Simulation summary

crystal  space group  system  functional  remark  calculated band gap Eg [eV]  lab value
W2S3Se  Cm  -  optB88-vdW  -  1.0  -
Al₅In₃P₄As₂Sb₂  Cm  -  DFT-PBE  -  0.6  -
cubic Rb₂SnI₆  -  -  PBEsol0  -  1.3  -
2H-GaS  -  -  DFT (LDA)  -  1.5  band gap 2.5 eV
Mn₂PdNi(110) surface  P4/mmm  film 6.1 angstroms in thickness  DFT-PBEsol  -  0.0  -
BaCo₂As₂(101) surface  I4/mmm  film 3.7 angstroms in thickness  r2SCAN+rVV10  -  0.0  bulk BaCo2As2 (I4/mmm): band gap 0 eV (metallic, no gap)
Hf₃Zr₂S₁₀  C2/m  two-dimensional crystal, 1L  HSE06@PBE  -  2.2  -
rock-salt SrS  -  -  HSE06@PBE  -  3.6  band gap 4.3 eV (rock salt, indirect)
InGaN₂(100) surface  Pmn2₁  film 8.5 angstroms in thickness  HSE06@PBE  -  1.7  In0.5Ga0.5N (alloy, wurtzite, P63mc): band gap 1.75 eV (film, 295 K, optical absorption)
WSiC2  R3m  (11-20) surface, 6.2 Å film  DFT-PBEsol  doubtful: the gap is so narrow that the bands may be crossed or inverted  0.1  -
alpha-WP₂(110) surface  -  film 8.7 angstroms in thickness  DFT-PBE  -  0.0  bulk WP2 (Cmc21): band gap 0 eV (a metal, no gap)
Cs2GeCl6  -  (111) film, about 11 Å thick  DFT (LDA)  -  2.1  -
K₂Be₂AsP  P-6m2  -  HSE06@PBE  -  1.6  -
Sr₄Ca₄SnGe₃  Pm  -  hybrid DFT (HSE06)  -  0.8  -
YSc₂InN₄  C2/m  -  DFT-PBE  -  1.0  -
Cu2InGaO4  P-3m1  -  PBE+U  -  1.0  -